DFT results

Calculations on Sr2TaNbF14 (Pm) (+1.5% biaxial strain in the (001) plane, other dimensions held) with DFT-PBEsol (remark: without LO-TO splitting) yield a highest optical phonon frequency at Γ of 639 cm^-1.

Measurements on unstrained Se (chain-structured selenium, P3121) find a highest zone-centre phonon of 236 cm⁻¹ (powder, Raman spectroscopy). Calculations on trigonal selenium (+3.38% shear strain between [0001] and [1-100]) with r2SCAN+D3(BJ) (remark: without LO-TO splitting) yield a highest optical phonon frequency at Γ of 234 cm^-1.

With PBEsol+D3, we obtain for ordered Mg0.75Hg0.25Te (P-43m) (at 4 GPa) (remark: without LO-TO splitting) a highest optical phonon frequency at Γ of 314 cm^-1.

Calculations on InGaBAlP4 (Pm) (-3.6% uniaxial strain along [001]) with DFT (r2SCAN) (remark: without LO-TO splitting) yield a highest optical phonon frequency at Γ of 658 cm^-1.